Compound & Space group & System & Method & Remark & Result & measured \\
\hline
Cd₂GeAs₄ & Pnma & Al_Ge, 1 in 4 & PBEsol & - & calculated widest gap near the Fermi level 0.276 eV; calculated gap between filled and empty levels 0.000 eV & - \\
delafossite ScAgO₂ & - & S_O, 1 in 26 & HSE06 & - & calculated widest gap near the Fermi level 3.489 eV; calculated gap between filled and empty levels 3.489 eV & undoped ScAgO2 (R-3m): optical gap = 3.8 eV (powder, diffuse reflectance) \\
MgV₂O₆ & C2/m & - & HISS & doubtful: a label or description may not fit the structure that was computed & calculated widest gap near the Fermi level 4.901 eV; calculated gap between filled and empty levels 4.901 eV & - \\
YScAlN₃ & P3m1 & V_Sc (q = 0) (site 1 of 2), 48-atom cell & HSE06 & - & calculated widest gap near the Fermi level 0.401 eV; net spin moment of the cell 3 μB; largest spin moment on one atom 0.364 μB & - \\
YScInN3 & Pmmn & Ge substituting for In, 1 in 8 & r²SCAN+rVV10 & - & calculated widest gap near the Fermi level 1.232 eV; calculated gap between filled and empty levels 0.000 eV & - \\
Mg2C3 & C2/m & Pb substituting for Mg, 12.5% Pb & rev-vdW-DF2 & - & calculated widest gap near the Fermi level 1.049 eV; calculated gap between filled and empty levels 1.049 eV & - \\
Zn₂SSe & Cm & V_Se (q = 0) (site 1 of 4), 32-atom cell & TPSSh & - & calculated widest gap near the Fermi level 2.346 eV; calculated gap between filled and empty levels 2.346 eV & - \\
Rb₃KH₄ & Pm3̄m & V_K (q = 0), 32-atom cell & WC & doubtful: the moment doesn't fit the electron count, so bands are partly filled on this k-mesh & calculated widest gap near the Fermi level 2.995 eV; calculated gap between filled and empty levels 0.000 eV & - \\
Cd₉Se₃Te₅S & P3 & far pair & HSE06 & - & calculated widest gap near the Fermi level 1.170 eV; calculated gap between filled and empty levels 1.170 eV; interaction energy of the pair (negative for attraction) -0.031 eV & - \\
Ba₂CN₂BrI & Cm & S_N (site 1 of 2), 1 in 8 & mTASK & - & calculated widest gap near the Fermi level 3.775 eV; calculated gap between filled and empty levels 0.961 eV & - \\
RuAl₂ & I4/mmm & Pd_Ru, 1 in 16 & HISS+SOC & - & calculated widest gap near the Fermi level 0.572 eV; calculated gap between filled and empty levels 0.572 eV & undoped RuAl2 (Fddd): band gap = 0.3 eV (polycrystal, 95% dense, Arrhenius fit of resistivity above 500 K) \\
MgCd₄ZnTe₆ & P3m1 & Sb_Te (site 5 of 6), 4.17% Sb & HSE03 & doubtful & calculated widest gap near the Fermi level 1.171 eV & - \\
Ca₂TiO₄ & Fddd & - & HSE06 & - & calculated widest gap near the Fermi level 5.294 eV; calculated gap between filled and empty levels 5.294 eV & - \\
M'-GdTaO₄ & - & - & HSE06 & - & calculated widest gap near the Fermi level 5.743 eV; calculated gap between filled and empty levels 5.743 eV; largest spin moment on one atom 6.940 μB & - \\
TlBr2I & P63/mmc & S substituting for I, 1 in 8 & HSE06+SOC & doubtful: differences from other cells or methods may come from unequal k-meshes, smearings or other settings & calculated widest gap near the Fermi level 1.426 eV; calculated gap between filled and empty levels 1.426 eV & - \\
CaC2N2S2 & P-1 & Pb substituting for Ca, 1 in 6 & HSE06 & - & calculated widest gap near the Fermi level 4.112 eV; calculated gap between filled and empty levels 4.112 eV & - \\
Rb₂KCoH₆ & Fm3̄m & Sr_Rb, 1 in 8 & PBEsol & - & calculated widest gap near the Fermi level 1.671 eV; calculated gap between filled and empty levels 0.000 eV & - \\
Na₂PbCdCl₆ & R3 & - & r²SCAN-L & - & calculated widest gap near the Fermi level 3.786 eV; calculated gap between filled and empty levels 3.786 eV & - \\
Ba3Fe3Si2TaO14 & P321 & neutral Si vacancy, 46-atom cell & HSE06 & not the ground state; doubtful: the result may owe much to the strain of another method's geometry & calculated widest gap near the Fermi level 2.197 eV; calculated gap between filled and empty levels 2.197 eV & - \\
In₃GaAl₄P₈ & P3m1 & - & PBEsol & - & calculated widest gap near the Fermi level 0.786 eV; calculated gap between filled and empty levels 0.786 eV & - \\
BaAg₂SiSTe₃ & P1 & - & HSE06 & - & calculated widest gap near the Fermi level 1.267 eV; calculated gap between filled and empty levels 1.267 eV & - \\
YCuSTe & R-3m & - & PBEsol0 & - & calculated widest gap near the Fermi level 2.669 eV; calculated gap between filled and empty levels 2.669 eV & - \\
In₄P₃As & Pm & Fe_In (site 1 of 8), 1 in 16 & HSE06 & doubtful & calculated widest gap near the Fermi level 0.730 eV & - \\
FeAlF₆ & P3̄1c & Alᵢ (q = 0), 48-atom cell & PBEsol & - & calculated widest gap near the Fermi level 1.963 eV; calculated gap between filled and empty levels 0.000 eV & - \\